Benchmark for KCrF3 (C2/m)

Volume
- lab: 14.55 Å³/atom (diffraction)
- calculated, a learned potential, on a structure that the potential relaxed and DFT didn't, by a learned potential, on a structure that it relaxed and DFT didn't: 14.26 Å³/atom